{"formula": "γ-GaSe", "sg": "R3m", "xc": "QSGW with the vertex", "vertex-corrected QSGW direct band gap [eV]": 2.21, "QP energy gap at the vertex-corrected QSGW level [eV]": 2.21, "experiment": "band gap = 2.0 eV"}